First-principles data

Al5PAs2Sb2 (Cm, monoclinic), tin replacing antimony (site 1 of 2), on 1 of 6 sublattice sites by GGA-PBE -> unit-cell parameter a 13.83 Å, unit cell dimension b 4.092 Å, unit cell dimension c 10.26 Å, average of the 4 shortest interatomic distances from the doping site 2.659 Å, relative variation of the volume per atom 0.026 %
Co2PtNi3Si6 (Pm, monoclinic), palladium replacing nickel (site 1 of 3), 16.7% Pd doping by r²SCAN -> electronic density of states near the Fermi level (within about 0.4 eV) 0.259 states/eV per atom
ordered W0.75Mo0.25S2 (Pmm2, orthorhombic), neutral sulfur-on-tungsten antisite defect (site 2 of 3), supercell size: 24 atoms by PBE0 (remark: doubtful) -> calculated widest DOS gap near the Fermi level EF 1.094 eV [expt.: W0.75Mo0.25S2 (alloy, P63/mmc): band gap = 2.27 eV (1 layer, 300 K, scanning tunnelling spectroscopy)]
IrCuAl4 (I422, tetragonal), nickel replacing iridium, on 1 of 4 sublattice sites by GGA-PBE -> electronic density of states near the Fermi level (within about 0.4 eV) 0.404 states/eV per atom
MoSeTe (P-3m1, trigonal) by HSE06@PBE -> calculated lowest direct bandgap 1.764 eV
(11-20) SnSi2Ge3 surface (P3m1, trigonal), 8.1 Å slab, dangling bonds saturated with H by PET-OMAD-S (machine-learned potential) -> γ (relative to bulk and molecular H2) 0.237 J m-2
(0 1 0) CdHgZnS3 surface (Imm2, orthorhombic), 7.9 Å thick film by DFT-LDA -> surface formation energy 0.48 J m-2
Be2Al3GaO8 (Pm), Cd substituting for Al (site 2 of 3), 1 in 9 by r²SCAN+D3(BJ)-ATM (remark: doubtful: it includes the strain energy of another functional's geometry) -> substitution energy E_sub 7.88 eV
Ga4TeSeS2 (P3m1, trigonal), silicon replacing gallium (site 4 of 4), on 1 of 16 sublattice sites by vdW-DF-C09 (remark: doubtful) -> net spin magnetic moment per cell 0.099 μ_B, maximum local spin moment 0.016 μ_B
(1 0 0) In2GaAs3 surface (I-4m2, tetragonal), 6.2 Å thick film by rev-vdW-DF2 (remark: doubtful: it includes the strain energy of another functional's geometry) -> surface formation energy 0.65 J m-2
ScIn3AlN5 (R3m), neutral O interstitial, 30-atom cell, from the pure elements by GGA-PBEsol -> defect formation enthalpy ΔHf -0.85 eV
(10-10) 4H-SiC surface (P63mc, hexagonal), 5.4 Å slab, dangling bonds saturated with H by GGA-PBE -> EA 1.94 eV
(10-11) TiO2 surface (P6222, hexagonal), 3.9 Å thick film by rigid-ion Morse (force field) -> surface formation energy 1.07 J m-2 [expt.: TiO2 (rutile, P42/mnm): mean surface energy = 2.2 J/m² (anhydrous surface)]
Cd2HgSeTe2 (P3m1, trigonal), neutral selenium vacancy defect, 24-atom supercell, referenced to the pure elements by GGA-PBEsol -> defect formation enthalpy ΔHf 2.59 eV
RuIr6 (C2/m, monoclinic) by MACE-MPA-0 (machine-learned potential) -> bulk elastic modulus 430 GPa
ordered In0.5Ga0.5Se (P-6m2, hexagonal), neutral selenium-on-gallium antisite defect, supercell size: 32 atoms by HSE06@PBE (remark: doubtful) -> calculated widest DOS gap near the Fermi level EF 0.691 eV
Sn2GeS3Se3 (P31m, trigonal) by PBE+D3(BJ) (remark: doubtful) -> mh* (harmonic average over directions) 0.561 m₀
In2GaAlO6 (R3) by DFT-LDA -> calculated E_gap 2.38 eV
CaCO3 (Pnma, orthorhombic) by PBE+D3(BJ) (remark: doubtful: it includes the strain energy of another functional's geometry) -> heat of formation -2.32 eV per atom [expt.: formation enthalpy = -1207.8 kJ/mol (aragonite, single crystal, 298 K)]
CuIn2O4 (I41/amd, tetragonal), neutral lithium at an interstitial site, 28-atom supercell, referenced to the pure elements by r²SCAN (remark: doubtful: it includes the strain energy of another functional's geometry) -> defect formation enthalpy ΔHf -2.94 eV
Mg2Pt2TiMnO8 (C2/m, monoclinic) by GGA-PBEsol -> total magnetic moment per atom 0.30 μB per atom
(1 0 0) InAl4P3As2 surface (Imm2, orthorhombic), 4.0 Å thick film by DFT-LDA -> E_vac − E_VBM 5.69 eV
Ag4BrClI2 (I4mm, tetragonal), two-dimensional (2D) nanosheet, 1L by PBE+D3(BJ) (remark: doubtful) -> E_vac − E_VBM 6.35 eV
Sc3InGaN5 (Cm) by LAK -> calculated widest DOS gap near the Fermi level EF 1.678 eV, calculated gap between the highest occupied and lowest unoccupied levels 1.678 eV
WSSe, iodine replacing sulfur in a sheet, on 1 of 12 sublattice sites by r²SCAN (remark: doubtful) -> work function φ 3.59 eV
ordered Ba0.5Sr0.5F2 (R-3m, rhombohedral) by GGA-PBEsol -> calculated widest DOS gap near the Fermi level EF 6.395 eV, calculated gap between the highest occupied and lowest unoccupied levels 6.395 eV
Mg4ZnO5 (Immm) by SevenNet-l3i5 (machine-learned potential) -> isotropic shear modulus μ (Hill approximation) 90.37 GPa, Young's modulus (Voigt–Reuss–Hill average) 225.2 GPa, Hill-averaged Poisson ratio 0.246, isotropic aggregate VP 8.062 km s⁻¹, isotropic aggregate VS 4.678 km s⁻¹, Debye temperature derived from elastic moduli 723.3 K
Fe5Co2PtNi2 (P4mm, tetragonal) by vdW-DF2 -> electronic density of states near the Fermi level (within about 0.4 eV) 0.859 states/eV per atom, spin polarisation near the Fermi level -57.13 %, maximum local spin moment 2.779 μ_B
ordered InAs0.5P0.5 (P-4m2, tetragonal) by DFT-LDA (remark: doubtful: it includes the strain energy of another functional's geometry) -> E_mix (ref. InP and InAs, both F-43m) 6.160 meV/atom
TlGaSeTe (P63mc, hexagonal), two-dimensional (2D) nanosheet, 1L by r²SCAN+rVV10 -> electronic density of states near the Fermi level (within about 0.2 eV) 0.056 states/eV per atom
CsHgSbSe2S (Cmc21) by DFT-LDA (remark: doubtful: the cell and its end members may not have kept one structure) -> E_mix (ref. CsHgSbSe3 and CsHgSbS3, both Cmc21) 9.644 meV/atom
(0 1 0) Pb5SSe2Te2 surface (R3m, rhombohedral), 8.8 Å thick film by HSE03 -> E_vac − E_VBM 4.94 eV